{"formula": "Pb3CdRu4O14", "sg": "R-3m", "xc": "r2SCAN, at 300 K with vibrations", "volume at 300 K with vibrations by r2SCAN [Å³ per atom]": 12.47}
{"formula": "Cd2Ti2B3", "sg": "P-3m1, trigonal", "xc": "r2SCAN+rVV10, at 300 K with vibrations", "volume at 300 K with vibrations by r2SCAN [Å³ per atom]": 12.65}
{"formula": "AlRuLu2", "sg": "P4/mmm, tetragonal", "xc": "r2SCAN, at 300 K with vibrations", "volume at 300 K with vibrations by r2SCAN [Å³ per atom]": 20.20}
{"formula": "PaLuO4", "sg": "I4_1/amd, tetragonal", "xc": "r2SCAN, at 300 K with vibrations", "volume at 300 K with vibrations by r2SCAN [Å³ per atom]": 12.69}
{"formula": "dicobalt silicide", "sg": "Pnma, orthorhombic", "xc": "r2SCAN, at 300 K with vibrations", "volume at 300 K with vibrations by r2SCAN [Å³ per atom]": 10.56, "experimental value": "volume = 10.89 Å³/atom (diffraction)"}